Compound & Symmetry & Theory & Remark & Formation energy from the elements [eV per atom] & lab value \\
\hline
Ti3Cu2O & P4132 & r²SCAN+rVV10 & doubtful: it includes the strain energy of another functional's geometry & -1.1 & - \\
MnAgAl2 & P4/mmm & hybrid DFT (HSE06) & doubtful: it includes the strain energy of another functional's geometry & -0.1 & - \\
tetragonal Ag$_{3}$Ga$_{2}$AlS$_{6}$ & I$\bar{4}$ & SOGGA & doubtful: it includes the strain energy of another functional's geometry & -0.6 & - \\
monoclinic ordered Sn$_{0.5}$Ge$_{0.5}$Bi$_{2}$Te$_{4}$ & Cm & DFT (LDA) & doubtful: it includes the strain energy of another functional's geometry & -0.2 & - \\
cubic Ti$_{3}$Cu$_{3}$O & Fd$\bar{3}$m & hybrid DFT (HSE06) & - & -0.8 & - \\
tetragonal Y$_{4}$AsTe$_{3}$ & I4/mmm & rev-vdW-DF2 & doubtful: it includes the strain energy of another functional's geometry & -1.4 & - \\
monoclinic Nb$_{4}$CoIr$_{3}$ & Pm & DFT (PBEsol) & - & -0.4 & - \\
CeSiO4 & I41/amd & hybrid DFT (HSE06) & - & -3.3 & formation enthalpy = -1972 kJ/mol (powder, 298 K, oxide melt solution calorimetry) \\
rhombohedral TiGaO$_{3}$ & R3c & optB88-vdW & doubtful: it includes the strain energy of another functional's geometry & -2.5 & - \\
RuNi4Al5 & C2/m & WC & doubtful: it includes the strain energy of another functional's geometry & -0.7 & - \\
monoclinic Rh$_{2}$Cu$_{5}$ & C2/c & PET-OMat-S (machine-learned potential) & - & 0.1 & - \\
tetragonal Cu$_{8}$Si & I4/mmm & SOGGA & doubtful: it includes the strain energy of another functional's geometry & -0.1 & - \\